Computed values

DFT-PBEsol predicts that Cu6GaGe (space group Pmm2) has an atomic volume of 12.1 Å³ per atom.
PET-OMat-S (machine-learned potential) gives MgNd (space group P4/mmm) (biaxially strained by -2% in the (001) plane) an atomic volume of 29.1 Å³ per atom. In experiments on unstrained MgNd (Pm-3m), the volume is 28.76 Å³/atom (diffraction).
DFT-PBEsol predicts that TiO$_{2}$ (titania) (space group P1) has an atomic volume of 24.7 Å³ per atom. Measurements on TiO2 (P42/mnm) find a volume of 10.41 Å³/atom (diffraction).
DFT-PBE predicts that TaAg2 (space group I4/mmm) (at 9 GPa) has an atomic volume of 16.6 Å³ per atom.
PET-MAD-S 1.6 (machine-learned potential) predicts that Sn$_{5}$C$_{3}$Ge$_{2}$ (space group P3m1) has an atomic volume of 21.0 Å³ per atom.
revTPSS predicts that zinc-blende Si$_{0.5}$Ge$_{0.5}$ has an atomic volume of 21.5 Å³ per atom.
DFT-r2SCAN gives Ru$_{3}$Cu$_{4}$Al$_{3}$ (space group Pm) (under an applied pressure of 5 GPa) an atomic volume of 12.5 Å³ per atom.
DFT-r2SCAN gives Pt$_{4}$GePb (space group P$\bar{6}$m2) an atomic volume of 16.9 Å³ per atom.